Relaxed structures from a DFT study of interstitial B in MgAl2O4 (Fd-3m)

They can include metastable forms and reference structures, such as a clean host or a free molecule. Learned potentials proposed many of the starting structures, and made any amorphous part.

A periodic cell (Al24BMg12O48, charge +1), relaxed in r2SCAN with forces of up to 0.43 eV/Å left:
85
Lattice="-8.0847 -4.0424 4.0424 -4.0424 4.0424 8.0847 -4.0424 8.0847 -4.0424" pbc="T T T"
Al -4.064 6.056 -2.055
O -5.967 6.157 -1.931
Al -2.007 1.982 -0.095
O -9.976 3.955 -0.078
O -4.178 6.173 -0.128
O -6 7.984 -0.141
O -3.942 1.89 -0.005
Al -8.07 4.041 0.014
Al -6.071 6.045 -0.027
O -6.142 4.144 0.137
O -7.964 5.939 0.133
Mg -7.053 1.004 1.006
Mg -11.158 5.053 0.985
Mg -6.608 8.635 1.578
O -3.929 0.044 1.776
O -2.101 1.878 1.778
Al -4.027 1.98 1.818
Al -2.029 -0.026 1.937
O -10.236 1.894 1.887
O -6.164 5.989 1.933
Al -6.041 4.035 2.026
O -7.939 4.137 1.95
Al -8.124 6.019 2.048
O -8.207 -0.095 2.105
O -12.26 3.919 2.104
O -10.035 6.136 2.128
O -5.93 2.115 2.164
O -4.134 3.902 2.172
O -8.247 7.88 2.173
Mg -5.01 -0.994 3.032
Mg -9.16 3.045 2.999
Mg -4.987 7.028 3.091
B -3.792 1.729 3.827
O -8.193 -1.896 3.896
O -10.035 -0.136 3.883
O -10.035 7.952 3.929
Al -8.142 -0.023 4.026
Al -6.272 2 4.043
O -5.875 3.851 3.978
Al -12.149 4.046 4.002
Al -10.144 6.046 4.032
O -8.229 6.126 3.957
O -6.195 8.205 4.049
O -6.192 0.125 4.128
O -8.084 1.892 4.119
O -10.268 4.134 4.145
Al -4.015 4.181 4.084
O -12.048 5.952 4.143
Al -8.138 8.058 4.051
O -7.987 9.985 4.126
Mg -11.137 0.989 5.014
O -4.009 2 5.004
Mg -11.136 9.105 5.021
Mg -7.082 5.017 5.05
O -8.031 0.07 5.917
O -6.299 1.882 5.938
O -12.122 4.164 5.932
O -10.246 5.93 5.943
O -7.983 8.184 5.921
Al -8.163 1.976 6.05
Al -10.144 4.026 6.039
O -3.905 4.246 5.983
Al -6.078 8.079 6.026
Al -6.107 -0.029 6.058
O -8.238 3.892 6.114
Al -12.108 6.101 6.074
O -5.94 6.179 6.101
Al -14.123 8.11 6.088
O -10.058 2.113 6.165
O -13.96 6.227 6.237
O -12.207 8.002 6.193
Mg -5.018 2.965 6.944
Mg -9.143 -1.053 7.045
Mg -9.127 7.079 7.016
O -8.225 2.1 7.929
O -10.01 3.931 7.934
Al -8.075 3.997 7.991
O -12.205 6.191 8.008
Al -10.083 2.033 8.09
O -6.163 4.112 8.084
Al -14.138 6.101 8.106
O -10.229 0.094 8.199
O -11.974 1.946 8.216
O -10.174 1.936 9.99
Al -12.089 2.06 10.118

A periodic cell (Al52BMg26O104, charge +1), relaxed in r2SCAN with forces of up to 0.20 eV/Å left:
183
Lattice="12.1271 4.0424 0 4.0424 0 12.1271 0 -12.1271 4.0424" pbc="T T T"
Mg 9.095 1.036 1.018
O 1.912 -2.11 1.926
O 10.005 -2.147 1.893
O 4.173 0.115 1.911
O 12.247 0.136 1.917
Al 2.032 -4.021 2.019
Al 8.089 -2.019 2.007
Al 6.085 0.001 2.008
Al 12.132 2.039 2.034
O 3.938 -4.136 2.125
O 6.19 -1.908 2.129
O 8 -0.111 2.135
O 10.22 2.141 2.147
Mg 7.073 -5.051 3.025
Mg 3.04 -0.993 3.031
Mg 11.109 -0.992 2.985
O 6.173 -8.186 3.935
O 12.017 -5.971 3.901
O 3.955 -5.946 3.905
O 10.224 -4.151 3.905
O 2.133 -4.15 3.921
O 7.992 -1.916 3.929
O 6.194 -0.111 3.933
O 12.025 2.143 3.95
Al 2.061 -6.068 3.985
Al 10.106 -6.058 4.037
Al 12.143 -4.073 3.977
Al 4.046 -4.036 4.03
Al 6.07 -2.022 4.035
Al 8.1 -0.009 4.043
Al 10.119 2.026 4.05
O 4.175 -10.218 4.15
Al 8.08 -8.061 4.061
O 1.924 -7.98 4.093
O 5.958 -3.929 4.147
O 4.155 -2.123 4.142
O 12.241 -2.132 4.066
O 9.996 -7.96 4.162
O 8.197 -6.157 4.156
O 1.92 0.134 4.157
O 10.022 0.1 4.166
O 8.211 1.902 4.166
Mg 1.008 -11.108 5.049
Mg 5.052 -7.065 5.043
Mg 9.101 -3.049 5.046
Mg 5.059 1.017 5.027
Mg 13.155 1.014 5.051
O 12.245 -3.975 5.846
O 1.953 -6.178 5.856
O 4.14 -3.93 5.944
O 5.947 -2.134 5.941
Al 12.145 -2.041 5.883
O 5.971 -10.217 5.955
Al 2.029 -8.086 6.01
O 8.198 -7.961 5.969
O 9.999 -6.156 5.958
Al 4.043 -2.016 6.045
O 8.223 0.097 5.971
O 10.016 1.893 5.976
Al 4.058 -10.105 6.054
Al 10.108 -8.07 6.074
Al 8.085 -6.055 6.063
Al 6.051 -4.044 6.056
Al 10.124 -0.006 6.062
Al 8.093 2.015 6.069
O 2.139 -9.988 6.158
O 3.934 -8.19 6.161
O 12.019 -8.179 6.184
O 6.17 -5.953 6.17
O 7.969 -4.145 6.182
O 2.134 -1.892 6.173
O 10.228 -1.921 6.21
O 3.942 -0.092 6.164
O 12.037 -0.123 6.216
Mg 7.038 -0.998 7.044
Mg 7.086 -9.097 7.083
Mg 3.013 -5.059 7.061
Mg 11.13 -5.023 7.064
B 12.371 -2.274 7.892
O 3.926 -9.98 7.968
O 2.112 -8.168 7.953
O 10.219 -8.191 7.992
O 7.961 -5.954 7.973
O 6.15 -4.16 7.97
O 3.943 -1.903 7.958
O 10.291 -0.175 8.025
Al 2.015 -10.102 8.055
Al 4.048 -8.072 8.06
Al 12.129 -8.07 8.083
Al 6.051 -6.066 8.076
Al 8.04 -4.063 8.09
Al 9.907 -2.022 8.104
Al 4.068 -0.008 8.084
Al 12.14 0.203 8.112
Al 14.179 2.071 8.084
O 5.944 -7.983 8.204
O 4.148 -6.164 8.196
O 12.233 -6.16 8.193
O 9.981 -3.899 8.191
O 8.102 -2.133 8.192
O 5.968 0.102 8.2
O 14.017 0.134 8.192
O 12.25 2.014 8.189
Mg 9.075 -7.075 9.09
Mg 5.062 -3.011 9.089
O 12.173 -2.026 9.07
Mg 9.112 1.008 9.114
Mg 13.605 -3.482 9.662
O 4.087 -7.964 9.993
O 12.255 -7.954 9.994
O 5.953 -6.187 10.002
O 14.035 -6.095 9.989
O 8.159 -3.949 9.986
O 9.89 -2.132 10.009
O 4.164 0.1 9.994
O 12.251 0.235 10.016
O 14.07 1.959 9.983
Al 2.037 -12.102 10.099
Al 6.063 -8.096 10.106
Al 12.089 -6.082 10.118
Al 4.082 -6.017 10.128
Al 10.073 -4.049 10.12
Al 8.033 -2.032 10.143
Al 6.071 0.005 10.117
Al 14.169 0.045 10.125
Al 12.151 2.09 10.14
O 6.173 -10.006 10.217
O 7.976 -8.208 10.215
O 10.183 -5.965 10.217
O 3.956 -4.11 10.227
O 6.159 -1.902 10.234
O 7.975 -0.111 10.215
O 10.23 2.152 10.212
O 11.968 -4.224 10.267
O 14.35 -1.849 10.276
Mg 11.152 -1.032 11.033
Mg 11.104 -9.043 11.096
Mg 7.059 -5.053 11.132
Mg 15.173 3.055 11.136
Mg 3.112 -9.168 11.181
O 7.992 -10.009 12.018
O 6.17 -8.209 12.008
O 14.282 -8.157 12.003
O 11.993 -5.977 12.037
O 3.97 -5.919 12.05
O 10.187 -4.155 12.028
O 7.96 -1.902 12.035
O 6.183 -0.092 12.025
O 14.274 -0.071 12.037
O 12.029 2.167 12.035
Al 6.091 -10.121 12.137
Al 8.086 -8.086 12.127
Al 10.09 -6.067 12.13
Al 12.087 -4.056 12.148
Al 4.061 -4.01 12.14
O 14.034 -3.924 12.143
Al 6.059 -1.996 12.148
Al 8.104 0.002 12.126
Al 10.123 2.022 12.125
O 9.987 -7.97 12.238
O 8.186 -6.176 12.233
O 5.962 -3.905 12.244
O 12.244 -2.129 12.223
Al 14.175 -1.976 12.151
O 10.027 0.102 12.218
O 4.196 -10.248 12.256
O 4.157 -2.104 12.257
Mg 5.076 -7.072 13.137
Mg 13.136 -7.076 13.137
Mg 9.092 -3.011 13.142
O 5.97 -10.221 14.04
O 8.195 -7.97 14.029
O 9.993 -6.167 14.034
O 12.249 -3.939 14.023
Al 4.054 -10.129 14.145
Al 8.095 -6.05 14.134
Al 14.152 -4.053 14.124
O 3.932 -8.211 14.212
Al 10.101 -8.072 14.154
O 14.262 -5.952 14.233
O 6.189 -5.938 14.234
O 12.019 -8.164 14.275
Mg 7.103 -9.11 15.145

A periodic cell (Al24BMg12O48, charge +2, atomic moments summing to 0.6 μB), relaxed in r2SCAN with forces of up to 0.16 eV/Å left:
85
Lattice="-8.0847 -4.0424 4.0424 -4.0424 4.0424 8.0847 -4.0424 8.0847 -4.0424" pbc="T T T"
Al -4.065 6.069 -2.022
O -5.988 6.224 -1.905
O -6.209 8.168 -0.186
Al -2.026 2.036 -0.072
O -9.992 3.958 -0.07
O -4.248 6.267 -0.098
Al -8.086 4.027 0.035
Al -6.119 6.023 -0.022
O -3.963 1.872 0.057
O -6.143 4.156 0.145
O -7.985 5.9 0.139
Mg -7.066 1.012 1.028
Mg -11.138 5.079 1.002
Mg -6.54 8.551 1.719
O -2.133 1.928 1.81
Al -1.954 0.02 1.881
O -10.244 1.911 1.924
Al -4.04 2.14 1.878
O -6.196 6.095 1.907
Al -6.055 4.052 2.042
O -7.933 4.165 1.968
O -8.224 -0.118 2.096
O -3.884 0.193 2.149
O -5.914 2.138 2.122
O -12.26 3.964 2.141
O -4.132 3.97 2.133
Al -8.136 6.057 2.055
O -10.03 6.166 2.146
O -8.27 7.962 2.203
Mg -9.108 3.041 3.024
Mg -5.13 -1.092 3.126
Mg -4.963 6.997 3.143
B -3.58 0.569 3.61
O -4.002 1.947 3.841
O -8.222 -1.922 3.904
O -10.041 -0.105 3.896
O -5.858 3.87 3.945
Al -8.135 0 4.028
Al -6.096 1.971 4.021
Al -12.076 4.091 4.017
O -8.227 6.162 3.967
O -10.049 7.972 3.963
O -6.259 0.091 4.142
O -8 1.911 4.122
Al -3.969 4.033 4.061
Al -10.131 6.076 4.056
Al -8.16 8.085 4.084
O -6.209 8.219 4.051
O -10.24 4.142 4.16
O -12.039 5.955 4.156
O -8.003 10.014 4.18
Mg -11.136 1.062 5.005
Mg -7.056 5.016 5.003
Mg -11.151 9.118 5.056
O -8.02 0.114 5.948
O -6.192 1.899 5.915
O -3.915 4.128 5.949
O -12.172 4.171 5.927
Al -8.11 2.005 6.025
O -10.259 5.921 5.967
Al -6.077 8.086 6.034
O -7.992 8.206 5.963
Al -6.105 -0.001 6.067
O -8.219 3.921 6.096
Al -10.135 4.034 6.052
Al -12.133 6.108 6.087
O -5.966 6.172 6.12
Al -14.138 8.088 6.081
O -10.032 2.145 6.172
O -14.026 6.227 6.222
O -12.22 7.992 6.208
Mg -5.045 2.988 7.021
Mg -9.133 7.068 7.041
Mg -9.121 -1.035 7.059
Al -8.097 4.045 7.924
O -8.193 2.17 7.965
O -9.992 3.939 7.969
O -12.237 6.184 8.015
Al -10.079 2.01 8.092
O -6.223 4.132 8.137
Al -14.161 6.119 8.126
O -10.182 0.101 8.202
O -11.967 1.867 8.225
O -10.206 1.904 9.996
Al -12.12 2.008 10.107
